At the r2SCAN+rVV10 level, 3R-niobium(IV) sulfide (R3m) shows a formation energy of -1.29 eV per atom. In experiments on NbS2 (phase not stated), the formation enthalpy is -356 kJ/mol (298.15 K). According to r2SCAN, FeCoNi3 (R3m) (remark: doubtful: it includes the strain energy of another functional's geometry) has a formation energy of 0.00 eV per atom. At the PBEsol level, CaCe3Se2S2 (Pmm2) (2 + 2 superlattice) shows a formation energy of -1.93 eV per atom. According to PBEsol, cobalt disilicide (I4/mcm) has a formation energy of -0.48 eV per atom. When CoSi2 (CaF2 type, Fm-3m) is measured, the formation enthalpy is -23.6 kcal/mol (298 K). According to r2SCAN, Ta2Nb2FePt (Cmmm) (2 + 2 superlattice) has a formation energy of -0.19 eV per atom. According to rVV10, NbMoB4 (P6/mmm) (2 + 2 superlattice) (remark: doubtful: it includes the strain energy of another functional's geometry) has a formation energy of -0.43 eV per atom. According to HSE06, AlInSe2 (Pmmm) (3 + 3 superlattice) has a formation energy of -0.55 eV per atom. At the PBEsol level, LaFePdSb2 (P4/nmm) shows a formation energy of -0.68 eV per atom. According to vdW-DF3-opt2, Sc4As2BiSb (R-3m) (2 + 2 superlattice) (remark: doubtful: it includes the strain energy of another functional's geometry) has a formation energy of -1.14 eV per atom. At the r2SCAN level, Sc4CoZnAl2 (R-3m) (remark: doubtful: it includes the strain energy of another functional's geometry) shows a formation energy of -0.44 eV per atom. According to LDA, 1T-lithium titanium disulfide (remark: doubtful: it includes the strain energy of another functional's geometry) has a formation energy of -1.61 eV per atom. According to r2SCAN, HfZrTi2Ir2 (Imm2) (1 + 1 superlattice) has a formation energy of -0.86 eV per atom. At the PBEsol level, Hf2Ni8AgHg (P-4m2) (1 + 1 superlattice) shows a formation energy of -0.38 eV per atom. At the r2SCAN level, V6GaIr (F4132) (2 + 2 superlattice) shows a formation energy of -0.41 eV per atom. According to r2SCAN+rVV10, WRu2In (Fm-3m) (remark: doubtful: it includes the strain energy of another functional's geometry) has a formation energy of 0.09 eV per atom. According to HSE06, MnFeCo2Si2 (Pmc21) (1 + 1 superlattice) (remark: doubtful) has a formation energy of -0.29 eV per atom. According to MACE-MPA-0 (machine-learned potential), SmSc2Pd3 (P4/mmm) has a formation energy of -0.86 eV per atom. According to r2SCAN, cobalt distannide (I4/mcm) has a formation energy of 0.11 eV per atom. At the mBEEF level, Ag4Si2TeSSe4 (Cm) (1 + 1 superlattice) (remark: doubtful: it includes the strain energy of another functional's geometry) shows a formation energy of -0.28 eV per atom. At the OFR2 level, Ca2Cu3Ga (R-3m) (remark: doubtful: it includes the strain energy of another functional's geometry) shows a formation energy of -0.19 eV per atom. According to r2SCAN, Ti2Tc2NiPdAl2 (P-4m2) (2 + 2 superlattice) has a formation energy of -0.66 eV per atom. At the HSE06 level, cubic BaZrO3 (Pm-3m) (remark: doubtful: it includes the strain energy of another functional's geometry) shows a formation energy of -3.48 eV per atom. As measured, it has a formation enthalpy of -1780 kJ/mol (298 K, Barin's thermochemical tables). According to HSE06, BaSrMgZnSi2 (Pm) (2 + 2 superlattice) (remark: doubtful: it includes the strain energy of another functional's geometry) has a formation energy of -0.40 eV per atom. At the r2SCAN level, Hf4ZnSn (P4/nmm) (2 + 2 superlattice) shows a formation energy of -0.20 eV per atom. At the HSE06 level, Cs2Au2TeSe (Amm2) (1 + 1 superlattice) shows a formation energy of -0.83 eV per atom. At the LAK level, Zr2V2GeSi (P4mm) (remark: doubtful: it includes the strain energy of another functional's geometry) shows a formation energy of -0.74 eV per atom. According to PET-OMAD-S (machine-learned potential), BaCaSi4 (P6/mmm) (2 + 2 superlattice) has a formation energy of -0.40 eV per atom. According to r2SCAN, FePtMn2Ni4 (Amm2) (remark: doubtful: it includes the strain energy of another functional's geometry) has a formation energy of -0.21 eV per atom. According to PET-OMat-S (machine-learned potential), Ni4Si (I4/m) has a formation energy of -0.33 eV per atom. According to PBEsol, Ni2Au (P-3m1) has a formation energy of 0.18 eV per atom. At the MS1 level, Pb2CdHgS3Se (R3m) (2 + 2 superlattice) (remark: doubtful: it includes the strain energy of another functional's geometry) shows a formation energy of -0.33 eV per atom. At the mBEEF level, PdNiIn2Bi (P3m1) (remark: doubtful: it includes the strain energy of another functional's geometry) shows a formation energy of -0.21 eV per atom.